DFT results

[HSE06] ZrNi2Si2 [I4/mmm], at p = 10 GPa: theoretical band-gap energy = 0.00 eV
[M11] Ba2F2ClBr [P4mm]: theoretical band-gap energy = 11.21 eV
[PBEsol] α-cobalt metal [P6_3/mmc], +4.5% [1-100]/[0001] shear strain: theoretical band-gap energy = 0.00 eV [lab value: unstrained Co (P63/mmc): band gap 0 eV (a metal, no gap)]
[optB88-vdW] Tl2SnHg2Te4 [C2/m]: theoretical band-gap energy = 0.16 eV
[GW (G₀W₀@r2SCAN)] ordered AlP0.25As0.75 [R3m]: theoretical band-gap energy = 2.11 eV
[r2SCAN] Sr2ScNbO6 [Fm-3m], on the lattice of Ba2ScNbO6: theoretical band-gap energy = 3.16 eV
[vdW-DF-C09] AlPS4 [I222]: theoretical band-gap energy = 1.91 eV
[HISS+SOC] K2CdSnCl6 [R-3]: theoretical band-gap energy = 3.60 eV
[r2SCANh] SrCa2As2 [P-3m1], ε_biax = +2.4% in the (0001) plane: theoretical band-gap energy = 2.21 eV
[TPSSh] RaSrPd2O6 [P3m1]: theoretical band-gap energy = 2.61 eV
[optB88-vdW] Na2La4Ta2S11O [P1], at p = 4.5 GPa: theoretical band-gap energy = 1.26 eV
[HSE06] TeS2 [Fdd2]: theoretical band-gap energy = 1.77 eV
[PBE0] KNa2LaI6 [R3], ε_biax = +1.5% in the (0001) plane: theoretical band-gap energy = 5.25 eV
[mBJ] BiGaO3 [Cm]: theoretical band-gap energy = 3.51 eV
[TASK] chalcopyrite magnesium silicon diphosphide, +2% axial strain along [110] at fixed cross-section: theoretical band-gap energy = 2.16 eV [lab value: unstrained MgSiP2 (chalcopyrite, I-42d): band gap 2.03 eV]
[TASK] mercury(II) telluride [F-43m]: theoretical band-gap energy = 0.00 eV [lab value: band gap 0 eV (a semimetal, at an unstated temperature)]